We ran PBEsol on NaSb (sodium antimonide) [#123] (+2% biaxial strain in the (001) plane) and found that its volume per atom is 26.0 Å^3/atom. Experimentally, unstrained NaSb (P21/c) has a volume of 29.80 Å³/atom (diffraction).